{"compound": "P4Pd4Ti5(231)", "space_group": "I4/m", "method": "r2SCAN meta-GGA", "surface energy σ [J m⁻²]": 1.6}
{"compound": "BaO4SiSr", "space_group": "P-3m1", "method": "r2SCAN meta-GGA", "E_f [eV atom⁻¹]": -3.2}
{"compound": "K5Te3", "space_group": "I4/m", "method": "r2SCAN meta-GGA", "E_f [eV atom⁻¹]": -1.2}
{"compound": "LiNb2O5", "space_group": "Cmcm", "method": "PBEsol+DMFT at 600 K, paramagnetic", "DMFT mass enhancement": 1.29, "DMFT Sommerfeld coefficient C_el/T per formula unit [mJ/(mol K²)]": 3.9, "maximum instantaneous local moment along a single axis (DMFT) [μ_B]": 1.41, "DMFT long-time local moment along one axis in the paramagnetic state, maximum over sites [μ_B]": 0.15, "calculated paramagnetic-phase band gap from dynamical mean-field theory [eV]": 0.0}
{"compound": "Ba4Bi2O(001)", "space_group": "I4/mmm", "method": "r2SCAN+rVV10", "ionization potential [eV]": 3.1}
{"compound": "Sr3IrN3", "space_group": "P63/m", "system": "(10-10) surface", "method": "r2SCAN meta-GGA", "surface energy σ [J m⁻²]": 0.7}
{"compound": "Ni3Zr2", "space_group": "Fdd2", "method": "r2SCAN meta-GGA", "atomic volume [A^3/atom]": 15}
{"compound": "CoAl2O4", "space_group": "Fd-3m", "method": "r2SCAN meta-GGA", "largest atomic magnetic moment [μ_B]": 2.43, "μ_0M_s [T]": 0.00, "ferromagnetic stabilization energy relative to the lowest competing magnetic order [meV per magnetic atom]": -17, "lab value": "ordered moment 1.9 μB (spinel, for Co, collinear, along [001])"}
{"compound": "SrZn2", "space_group": "Imma", "method": "r2SCAN meta-GGA", "bulk modulus K [GPa]": 40}
{"compound": "Al3RhSc3Si2(30-31)", "space_group": "P-62m", "method": "r2SCAN meta-GGA", "surface energy σ [J m⁻²]": 1.7}
{"compound": "Ti2SnC MAX phase", "space_group": "P63/mmc", "method": "r2SCAN meta-GGA", "bulk resistivity at room temperature [micro-ohm cm]": 14}
{"compound": "Au2Na3Sn(001)", "space_group": "Fmm2", "method": "r2SCAN meta-GGA", "surface energy σ [J m⁻²]": 0.4}
{"compound": "Cl4HoNa", "space_group": "P2/c", "method": "r2SCAN+rVV10", "remark": "4f levels left out", "calculated bandgap [eV]": 5.3}
{"compound": "Fe2GaTc(112)", "space_group": "I4/mmm", "method": "r2SCAN meta-GGA", "surface energy σ [J m⁻²]": 1.8}
{"compound": "CoOs3", "space_group": "P-6m2", "system": "double counting: fixed, kelvin: 600", "method": "r2SCAN+DMFT at 600 K with a fixed double counting, paramagnetic", "calculated paramagnetic-phase band gap from dynamical mean-field theory [eV]": 0.0}
{"compound": "Ti3Zr4", "space_group": "P-6", "method": "r2SCAN meta-GGA", "E_f [eV atom⁻¹]": 0.0}
{"compound": "NaYO2", "space_group": "C2/c", "method": "HSE06 hybrid DFT", "calculated smallest valence-to-conduction band separation at the same k-point [eV]": 5.96, "calculated E_g^SOC [eV]": 5.94}
{"compound": "C3Ti2Zr", "space_group": "P-3m1", "method": "r2SCAN meta-GGA", "net magnetization [μ_B/atom]": 0.0}
{"compound": "Au8Sr3", "space_group": "Immm", "method": "r2SCAN meta-GGA", "bulk modulus K [GPa]": 64}
{"compound": "AgTe5", "space_group": "Cmcm", "method": "r2SCAN+rVV10", "density ρ [g/cm3]": 7.00, "signed distance to the hull of all other phases (positive above) [meV atom⁻¹]": 21, "cohesive energy per atom [eV atom⁻¹]": 2.59, "total density of states (TDOS) at E_F [per eV per atom]": 0.53}
{"compound": "LuSm3", "space_group": "P63/mmc", "method": "r2SCAN meta-GGA", "atomic volume [A^3/atom]": 33}
{"compound": "NaAlP", "space_group": "C2/m", "method": "r2SCAN meta-GGA", "net magnetization [μ_B/atom]": 0.0}
{"compound": "NiAs-type PdSb", "method": "r2SCAN meta-GGA", "atomic volume [A^3/atom]": 21, "lab value": "volume 20.10 Å³/atom (diffraction)"}
{"compound": "F6NaScTl2", "space_group": "Fm-3m", "method": "AFQMC on cohesion (against r2SCAN)", "AFQMC correction to E_coh [eV atom⁻¹]": 0.02}
{"compound": "C15 ZrFe2", "space_group": "Fd-3m", "method": "r2SCAN meta-GGA", "shear modulus of elasticity [GPa]": 85, "Young's modulus E [GPa]": 211, "lab value": "shear modulus 73.9 GPa (polycrystal, sound velocities), Young's modulus 186 GPa (polycrystal, sound velocities)"}
{"compound": "Mg2V8O15", "space_group": "C2/c", "method": "r2SCAN meta-GGA", "remark": "the magnetic order is undecided", "largest atomic magnetic moment [μ_B]": 1.40, "μ_0M_s [T]": 0.66, "modulus of the electron spin polarization P(E_F) [%]": 100, "ferromagnetic stabilization energy relative to the lowest competing magnetic order [meV per magnetic atom]": 1}
{"compound": "hexagonal Laves phase Be2Fe", "method": "r2SCAN meta-GGA", "bulk modulus K [GPa]": 155}
{"compound": "CuAl2-type BCr2(310)", "system": "no spin", "method": "r2SCAN meta-GGA", "workfunction [eV]": 4.7, "lab value": "BCr2 (phase not stated): work function 2.58 eV (298 K)"}
{"compound": "chalcopyrite As2MgSn", "method": "HSE06 hybrid DFT", "calculated bandgap [eV]": 1.2}
{"compound": "SrSiN2", "space_group": "P21/c", "method": "r2SCAN meta-GGA", "net magnetization [μ_B/atom]": 0.0}
{"compound": "Fe5RhTi6", "space_group": "Cmmm", "method": "r2SCAN meta-GGA", "atomic volume [A^3/atom]": 13}
{"compound": "Ca2CuP3Zn2", "space_group": "P63/mmc", "method": "r2SCAN+rVV10", "density ρ [g/cm3]": 4.12, "signed distance to the hull of all other phases (positive above) [meV atom⁻¹]": -1, "cohesive energy per atom [eV atom⁻¹]": 3.73}